{"compound": "TiVGe", "space_group": "Ima2", "method": "MACE-MPA-0 (machine-learned potential)", "K0 [GPa]": 143}
{"compound": "Mn₃MoRu₂", "space_group": "P4/mmm", "method": "LAK", "remark": "doubtful: it includes the strain energy of another functional's geometry", "ΔHf [eV atom⁻¹]": 0.0}
{"compound": "Mo (molybdenum)", "space_group": "R-3m", "method": "HSE06 hybrid DFT", "computed VBM–CBM gap [eV]": 0.0, "experimental value": "Mo (Im-3m): band gap = 0 eV (a metal, no gap)"}
{"compound": "WZnAl₂", "space_group": "I-4m2", "method": "HSE06 hybrid DFT", "V/N [Å³/atom]": 15}